First-principles data

Compound; Space group; Case; Theory; Remark; Result; measured
monoclinic GeSi₂N₄; Pm; -; PBE0@PBE; -; calculated band gap 5.74 eV; -
SnYSbS₄; -; nanosheet; DFT (PBEsol); doubtful; electron affinity 4.67 eV; -
C15 Pt₂Na; Fd3̄m; P = 2.5 GPa; DFT (PBE); -; volume 17.8 Å³ per atom; Pt2Na (Fd-3m) at ambient pressure: volume 17.45 Å³/atom (diffraction)
trigonal FeTe₂ (iron ditelluride); P3̄m1; -; LAK; not the ground state; magnetic moment 0.74 μB per atom; -
ε-molybdenum trioxide; -; +1.6% strain along the [010] axis, no transverse cell relaxation; HSE06@PBE; -; calculated smallest direct gap 4.261 eV; MoO3 (orthorhombic alpha-MoO3, Pnma): smallest direct gap 3.2 eV (nanostructure, diffuse reflectance spectroscopy)
orthorhombic intermetallic Cu₂NiSn; Pmmn; +4.5% (001) biaxial strain, out-of-plane dimension fixed; DFT (PBEsol); -; calculated band gap 0.00 eV; -
cubic intermetallic AgCu₂Pt; F4̄3m; P = 6 GPa; WC; -; volume 13.6 Å³ per atom; -
trigonal ordered Si₀.₅Ge₀.₂₅Sn₀.₂₅; P3m1; +1.5% uniaxial strain parallel to [112̄0]; DFT-LDA; -; "energy relative to the unstrained cell 1.993 meV/atom; uniaxial stress, positive in tension 1.793 GPa"; -
rhombohedral SiC (silicon carbide); R3̄m; +1.6% strain along the [112̄0] axis, no transverse cell relaxation; AM05; -; lowest optical phonon at the zone centre (negative if imaginary) 192.1 cm⁻¹; -
tetragonal BaMnSb₂ (barium manganese antimonide); I4/mmm; -; DFT (PBEsol); -; formation energy -0.52 eV per atom; -
orthorhombic FeNiB (iron nickel boride); Ima2; +2.4% strain along the [010] axis, no transverse cell relaxation; PET-OMat-S (machine-learned potential); -; "energy relative to the unstrained cell 6.039 meV/atom; uniaxial stress, positive in tension 8.643 GPa"; -
orthorhombic HgZnSSe; Pmm2; ε_biax = +1.5% in the (001) plane; Stillinger-Weber (force field); -; volume 24.2 Å³ per atom; -
KYS2; R-3m; +3% uniaxial strain along [1-100]; GW (G₀W₀@PBE); -; calculated smallest direct gap 4.570 eV; -
cubic Rh₃Ge (rhodium germanide); Pm3̄m; cell parameters taken from Pd₃Ge; PET-OMat-S (machine-learned potential); -; bulk modulus 155 GPa; -
Heusler FeRu₂Si; -; -; DFT (PBE); -; "density of states within about 0.2 eV of the Fermi level 0.659 states/eV per atom; mean Fermi velocity 3.284 10⁵ m/s; spin polarisation near the Fermi level 52.49 %; largest spin moment on one atom 2.941 μB"; ordered moment 3.7 μB (Heusler, L21/B2, for Fe, 4.2 K)
low kalsilite (AlKSiO₄); -; ε_biax = -2% in the (0001) plane; DFT (PBEsol); without LO-TO splitting; highest zone-center phonon 1096 cm⁻¹; -
rhombohedral YAlN₂ (yttrium aluminum nitride); R3̄m; -; PET-MAD-S 1.6 (machine-learned potential); -; lowest optical phonon at the zone centre (negative if imaginary) 176.4 cm⁻¹; -
trigonal ordered HgS₀.₅Se₀.₅; P3m1; ε_biax = +2.4% in the (0001) plane; MACE-MPA-0 (machine-learned potential); -; lowest optical phonon at the zone centre (negative if imaginary) 24.77 cm⁻¹; -
monoclinic ordered MnSe₀.₅Te₀.₅; P2/m; -1.5% uniaxial strain parallel to [001]; rSCAN; -; calculated band gap 0.76 eV; MnSe0.5Te0.5 (alloy, P63mc): band gap 2.7 eV (film, UV-visible optical transmission)
Ca3ZnF8; Cmmm; -1.2% biaxial strain in the (100) plane; DFT (PBEsol); -; electron effective mass 0.59 electron masses; -
hexagonal intermetallic SrLiSn; P6₃/mmc; ε_biax = +0.5% in the (0001) plane; DFT (PBEsol); -; "energy relative to the unstrained cell 0.248 meV/atom; mean in-plane stress, positive in tension 0.421 GPa"; -
monoclinic intermetallic FeNi₄; C2/m; +0.8% uniaxial strain parallel to [100]; DFT (PBE); -; "density of states within about 0.2 eV of the Fermi level 1.266 states/eV per atom; spin polarisation near the Fermi level -73.70 %; largest spin moment on one atom 2.710 μB; energy relative to the unstrained cell 0.577 meV/atom; uniaxial stress, positive in tension 2.264 GPa"; -
fluorite-type PtGa2; Fm-3m; +0.8% biaxial strain in the (001) plane; vdW-DF-cx; -; lowest optical phonon at the zone centre (negative if imaginary) 158.9 cm⁻¹; -
trigonal CdGeNBi; P3m1; -; DFT-LDA; doubtful: it includes the strain energy of another functional's geometry; formation energy 0.34 eV per atom; -
monoclinic Cu₂Ba₄P₃Cl₃; C2/m; -; SevenNet-l3i5 (machine-learned potential); doubtful: it relaxed to a cell whose proportions differ from the given one's by over 8%; formation energy -1.28 eV per atom; -
KNiF3; I4/mcm; -; DFT (PBEsol); not the ground state; magnetic moment 0.40 μB per atom; -
Hg4Se3Te; Pmm2; -; DFT (PBEsol); -; volume 30.3 Å³ per atom; -
SnCdTe₂ (tin cadmium telluride); -; nanosheet; DFT (PBE); doubtful; work function 4.22 eV; -
rhombohedral ordered Hg₀.₅Zn₀.₅Te; R3m; -; r2SCAN+rVV10; doubtful: it includes the strain energy of another functional's geometry; formation energy -0.31 eV per atom; -
PbMnI4; R-3m; -; PBE+D3(BJ); -; "density 5.830 g/cm³; mean distance to the nearest neighbour 3.065 Å; lattice constant a 4.261 Å; lattice constant c 41.83 Å; mean distance from the Mn site to its 6 nearest neighbours 2.926 Å"; -
TlBiMo2O6; Pmm2; -1.5% biaxial strain in the (100) plane; rev-vdW-DF2; -; "density of states within about 0.2 eV of the Fermi level 0.331 states/eV per atom; mean in-plane stress, positive in tension -5.589 GPa"; -
tetragonal intermetallic Ni₂AlFe; P4/mmm; +3% uniaxial strain parallel to [001]; DFT (PBEsol); -; "density of states within about 0.2 eV of the Fermi level 0.749 states/eV per atom; mean Fermi velocity 3.278 10⁵ m/s; spin polarisation near the Fermi level -49.80 %; largest spin moment on one atom 2.804 μB"; -